Simulation summary

Crystal	Symmetry	System	lab value	Functional	Remark	Result
MoOS	P4/nmm	-	-	LDA	-	E_f -1.1 eV atom⁻¹
ordered Ba₀.₅Sr₀.₅Hf₀.₅Zr₀.₅O₃	Pmmm, no. 47	-	-	PBEsol	doubtful	hole effective mass (harmonic mean over directions) 1.196 mₑ
PbMgSeTe	P3m1	at 1.5 GPa	-	PBEsol	-	conduction-band effective mass 0.39 mₑ
ordered HfSe₁.₅Te₀.₅	-	freestanding sheet, biaxial in-plane strain ε = +2.4%	-	PBEsol	-	E_vac − E_CBM 4.9 eV
disodium acetylide	I4₁/acd, no. 142	ε_biax = +2.25% in the (001) plane, all other strains zero	-	HSE06@PBE	-	calculated VBM–CBM gap 4.7 eV
plumbous oxide	-	freestanding sheet, lattice fixed to that of SnO	-	PBE	-	IP 4.8 eV
BiSbSe₃	-	freestanding sheet, uniaxially strained by +2% along a shortest lattice vector	-	HSE06@PBE	doubtful	IP 6.0 eV
AlB₇P₈	P6̄m2, no. 187	at 4 GPa	-	PBE+D3(BJ)	-	calculated VBM–CBM gap 0.0 eV
ordered FeSn₀.₅Si₀.₅	P6̄m2, no. 187	-	-	MACE-MPA-0 (machine-learned potential)	-	mean atomic volume 15 A^3/atom
O₆RuSnSr₂	I4/m, no. 87	-	-	MACE-MPA-0 (machine-learned potential)	-	lowest optical phonon frequency at Γ (imaginary shown as negative) -70.86 cm⁻¹
B2 AuZn	Pm-3m	-	-	MS2	-	electronic density of states near the Fermi level (within about 0.2 eV) 0.230 states/eV per atom; mean Fermi velocity ⟨v_F⟩ 14.83 10⁵ m/s
C₃NbTaTi	I4mm, no. 107	+0.8% isotropic strain within the (001) plane	-	r2SCAN	-	a-axis lattice constant 3.162 Å; lattice parameter c 13.24 Å; mass density 8.976 g/cm³; mean NN distance 2.169 Å; shortest Ti–neighbor distance in the first coordination shell 2.178 Å; longest Ti–neighbour distance in the first coordination sphere 2.236 Å
AsAu₂Cl	R3m, no. 160	-	-	PBEsol+D4	-	E_f 0.1 eV atom⁻¹
BiInSnTe₄	-	freestanding sheet, biaxial in-plane strain ε = +1.5%	-	TPSS	doubtful	E_vac − E_CBM 4.6 eV
YB2C2	P4/mbm	-	-	PBE	-	mean atomic volume 10 A^3/atom
CFeO₂Sr	P4/mmm, no. 123	-	-	PBEsol	-	a-axis lattice constant 3.988 Å; lattice parameter c 3.617 Å; mass density 5.413 g/cm³; mean NN distance 2.059 Å; shortest Sr–neighbor distance in the first coordination shell 2.692 Å; longest Sr–neighbour distance in the first coordination sphere 2.820 Å
Co2Cu3Al2	R3m	+1% biaxial strain in the (0001) plane	-	PET-OMat-S (machine-learned potential)	-	mean atomic volume 13 A^3/atom
titanium disilicide	Fm3̄m, no. 225	-	TiSi2 (Fddd): volume 14.14 Å³/atom (diffraction)	PBEsol	-	mean atomic volume 17 A^3/atom
CoNi₃Si₄Ti₄	Pm, no. 6	+2% isotropic strain within the (001) plane	-	LDA	-	electronic density of states near the Fermi level (within about 0.4 eV) 0.625 states/eV per atom; E_strain 10.37 meV atom⁻¹; mean in-plane stress (negative in compression) 6.349 GPa
wurtzite zinc telluride	-	-	volume 27.59 Å³/atom (diffraction)	PW91	-	mean atomic volume 29 A^3/atom
ordered InGa₀.₅Al₀.₅O₃	R3, no. 146	+2.4% axial strain in the [11̄00] direction	-	PBE	-	a-axis lattice constant 5.347 Å; lattice parameter c 13.74 Å; mass density 6.294 g/cm³; mean NN distance 1.976 Å; shortest Al–neighbor distance in the first coordination shell 1.896 Å; longest Al–neighbour distance in the first coordination sphere 2.063 Å
Ag5SnPbO6	P312	-1.5% uniaxial strain along [11-20]	-	r2SCAN	-	mean atomic volume 15 A^3/atom
Se₅TaV	I4mm, no. 107	at 4 GPa	-	PBEsol	-	relative change in volume ΔV/V_0 -9.171 %
ordered Sn₀.₅Ge₀.₅Se	Cm, no. 8	-	-	rev-vdW-DF2	-	mean atomic volume 25 A^3/atom